Li2HfO3 (space group Cmmm); HSE06; calculated E_gap: 5.71 eV
Mg2CdO3 (space group Immm); HSE06; formation energy: -2.13 eV/atom
Sr3Bi2Te2S4 (space group R-3m); r2SCAN+rVV10; net magnetization: 0.00 μB/atom
CuGeSbSe (space group R3m); r²SCAN; net magnetization: 0.00 μB/atom
CoPd8 (space group I4/mmm); r²SCAN; average volume per atom: 14.6 Å³/atom
HgBe2S3 (space group Fdd2), (010) surface; band alignment in G0W0 (on r2SCAN's bands); E_vac − E_VBM at the G0W0 level: 7.22 eV; G0W0 electron affinity of the most stable surface: 3.61 eV
La4Ga6O15 (space group Ima2); HSE06; formation energy: -2.64 eV/atom
Cu8Sn3AsS12 (space group P1); B3LYP; mass density: 4.30 g/cm3; energy relative to competing phases: 33 meV atom⁻¹
HfReSi (space group P-62m), (11-21) surface; the study of adsorption in HSE06 (starting from r2SCAN's structures) (remark: on one of two sides that nearly tie); HSE06 adsorption energy of H: -1.428 eV
Ni3Sn (space group P63/mmc); r²SCAN; v_F (rms): 3.92 10⁵ m/s; plasma frequency along the a axis: 3.37 eV; plasma energy along the b direction: 3.37 eV; plasma frequency for light polarized along c: 5.25 eV
GdSb2O4I (space group P21/c); r²SCAN; mass density: 6.44 g/cm3; energy relative to competing phases: -20 meV atom⁻¹; energy of cohesion: 4.77 eV/atom
CaHgO2 (space group R-3m); a fit to the RPA's screening (on r2SCAN's bands); range-separation parameter: 1.33 Å⁻¹
ZnMoO4 (space group P2/c); r2SCANh; calculated direct band gap: 3.43 eV; calculated E_g^SOC: 3.40 eV; mass density: 5.76 g/cm3; energy relative to competing phases: -23 meV atom⁻¹ [expt.: band gap = 3.17 eV (powder, diffuse reflectance), band gap = 3.22 eV (wolframite); ZnMoO4 (P-1): density = 4.34 g/cm³]
SrMgF4 (space group P21), (100) surface; r²SCAN; IP: 8.33 eV
V7Ge (space group Pm-3), (111) surface; r²SCAN; specific surface energy: 2.72 J m-2
BaSb2O6 (space group P-31m); r²SCAN; hole effective mass in the heaviest direction: 5.08 m0; splitting between the top two valence bands at the VBM: 0.22 eV; minimum VB1–VB2 splitting over states near the VBM: 0.01 eV; depth of the highest opposite-spin valence state below the valence band maximum: 0.00 eV
Ta4W (space group I4/m), (110) surface; r²SCAN; E_vac − E_F: 3.86 eV
Pt3Ge2 (space group Pnma), H_{i} defect; r²SCAN; binding energy E_b of one inserted H atom: -0.74 eV; relaxation volume Ω_rel of an interstitial hydrogen atom: 4.6 Å3; Δμ_tot of the cell upon incorporation of a single H atom: 0.00 Bohr magnetons
ordered AlSb0.5As0.5 (space group I-42d), (110) surface; r2SCAN+rVV10; IP: 5.35 eV
ordered ZnSe0.75S0.25 (space group R3m), Ga_{i} defect; the study of a defect (r2SCAN, against HSE06's band edges); defect formation energy at mid-gap under the most favorable growth conditions: 2.47 eV; ΔE_f of the interstitial (E_F at mid-gap, μ of the pure element): 2.47 eV
zinc-blende Ge0.5Si0.5; r²SCAN; clamped-ion permittivity ε_∞ computed with the r2SCAN functional: 12.87
ZrNiGa (space group P-62m); r²SCAN; shear modulus: 84 GPa; Young's modulus: 213 GPa
SrCa3Ti8F40 (space group Cm); PBE0; formation energy: -3.71 eV/atom
ordered In0.2Ga0.8Sb (space group R3m), Cd_{Ga} defect; a hydrogen-like model (on r2SCAN+rVV10's band mass) (remark: a hydrogen-like estimate); deepest defect energy level (above the VBM or below the CBM, whichever is closer): 0.02 eV; Cd acceptor binding energy measured from the VBM: 0.02 eV